{"formula": "BeP2Si", "sg": "Pmn2_1, orthorhombic", "xc": "GGA-PBEsol", "incompressibility [GPa]": 95}
{"formula": "Ag3Al4Sr2Zn", "sg": "C222, orthorhombic", "case": "In replacing Ag (In_Ag) (4-fold site), substituted fraction x = 1/9", "xc": "HSE", "average DOS within approximately ±0.4 eV of the Fermi level [states/eV per atom]": 0.381}
{"formula": "La4Si5Zn3", "sg": "P-6m2, hexagonal", "case": "Ga replacing Zn (Ga_Zn) (site 1 of 2), substituted fraction x = 1/9", "xc": "r²SCAN", "substitution energy [eV]": -0.46}
{"formula": "HfTeH2", "sg": "R3m", "case": "(11-20) surface, 10.6 Å film", "xc": "HSE", "surface formation energy [J/m^2]": 0.59}
{"formula": "Pd3Pt4Si8Ti", "sg": "Pm, monoclinic", "case": "neutral Si-on-Pt antisite (Si_Pt) (site 4 of 4), 32-atom simulation cell", "xc": "r²SCAN", "mean outward relaxation of the nearest neighbours around the defect [Å]": 0.012, "maximum atomic displacement in the host lattice [Å]": 0.270}
{"formula": "As2YbZn2", "sg": "P-3m1, trigonal", "case": "(11-20)-oriented surface, t_film = 4.1 Å", "xc": "r²SCAN+SOC", "E_vac − E_CBM [eV]": 3.10}
{"formula": "C4Hf2NbW", "sg": "P-1, triclinic", "case": "Mn replacing Nb (Mn_Nb), substituted fraction x = 1/4", "xc": "GGA-PBEsol", "average DOS within approximately ±0.4 eV of the Fermi level [states/eV per atom]": 0.326, "degree of spin polarisation around E_F [%]": -1.80, "net magnetic moment of the simulation cell (spin only) [Bohr magnetons]": 2.31, "highest spin moment of any atom [Bohr magnetons]": 2.238}
{"formula": "IrNb2Si2", "sg": "P4/mbm, tetragonal", "case": "(100)-oriented surface, t_film = 9.2 Å", "xc": "optB88-vdW", "electron work function [eV]": 4.55}
{"formula": "Al2B2O7V", "sg": "R32, rhombohedral", "xc": "r²SCAN", "highest spin moment of any atom [Bohr magnetons]": 2.453}
{"formula": "scheelite GeO4Zr", "xc": "r²SCAN", "volume per atom [Å³ per atom]": 10.5, "measured": "volume = 10.41 Å³/atom (diffraction)"}
{"formula": "rock-salt CNb", "sg": "Fm-3m, cubic", "case": "Ru replacing Nb (Ru_Nb), substituted fraction x = 1/16", "xc": "r²SCAN+SOC", "substitution energy [eV]": 3.48}
{"formula": "Sb4SeTe5", "sg": "Imm2", "case": "(100) surface, 8.7 Å film", "xc": "AM05", "average DOS within approximately ±0.2 eV of the Fermi level [states/eV per atom]": 0.375}